Calculated properties

| Crystal | Space group | System | Functional | Formation energy per atom [eV per atom] | measured |
|---|---|---|---|---|---|
| NaTmTi2O6 | Pmn2_1 | - | HSE06+D3 | -3.3 | - |
| SrPdCu | Pnma | - | DFT-r2SCAN | -0.3 | - |
| MgB2C2 | Ibam | no spin | DFT-HSE06 | 0.0 | - |
| Pr3NbO7 | Cmcm | - | DFT-r2SCAN | -3.5 | - |
| TaRuSi | Ima2 | - | DFT-r2SCAN | -0.7 | - |
| δ-yttrium sulfide | P2_1/m | - | DFT-r2SCAN | -2.4 | formation enthalpy = -1180 kJ/mol (298 K) |
| Mg2In2Se5 | P-3m1 | - | HSE06+D3 | -1.0 | - |
| SnB2O3F2 | P31m | - | r²SCAN+rVV10 | -2.6 | - |
| orthorhombic barium disilicide | - | - | r²SCAN+rVV10 | -0.5 | formation enthalpy = -140 kJ/mol (powder, Knudsen effusion vapour pressures) |
| Ta2CTe2 | P-3m1 | - | DFT (LDA) | -0.5 | - |
| CaNi9Si2 | I4_1/amd | - | DFT-r2SCAN | -0.4 | - |
| TcFe4 | Fmmm | - | DFT-r2SCAN | 0.0 | - |
| K2SnS2 | P21/c | - | r²SCAN+rVV10 | -1.1 | - |
| RbMo3S3 | P6_3/m | - | DFT-PBEsol | -0.9 | - |
| La2NiP | P2_1/m | - | DFT-r2SCAN | -0.9 | - |
| La3AsTe3 | P2_1/m | - | r²SCAN+rVV10 | -1.8 | - |
| Ru4Ir5 | I4/mmm | - | DFT-r2SCAN | 0.0 | - |
| Y4GeTe4 | C2/m | - | r²SCANh | -1.6 | - |
| RhGa15Ge4Sb8Te4 | Cm | - | r²SCANh | -0.2 | - |
| NaAg2CuTe2 | C2/m | - | DFT-r2SCAN | -0.3 | - |
| Er3Co2Ga9 | Immm | - | DFT-r2SCAN | -0.5 | - |
| Rh5Pt4 | I4/mmm | - | DFT-r2SCAN | 0.0 | - |
| Au3In20TiSe32 | Fmm2 | - | r²SCAN+rVV10 | -0.6 | - |
| Co8Pt | I4/mmm | - | DFT-r2SCAN | 0.0 | - |
| Ti3SnC2 MAX phase | - | - | r²SCAN+rVV10 | -0.9 | - |
| ZnGa9As9S | R3m | - | r²SCAN+rVV10 | -0.5 | - |
| Ca7GaMo8O32 | P1 | - | r²SCANh | -2.6 | - |
| Rb3KCdCl6 | R-3c | - | r²SCAN+rVV10 | -2.1 | - |
| kesterite CZTSe | - | - | DFT-r2SCAN | -0.5 | formation enthalpy = -391.91 kJ/mol (298 K, calorimetry from elements) |
| Zr18Mo18ON17 | P4mm | no spin | DFT-r2SCAN | -1.3 | - |
| ordered KBr0.8Cl0.2 | I4/m | - | r²SCAN+rVV10 | -2.0 | - |
| La16YNi7Ir8O48 | P-1 | - | r²SCAN+U | -2.6 | - |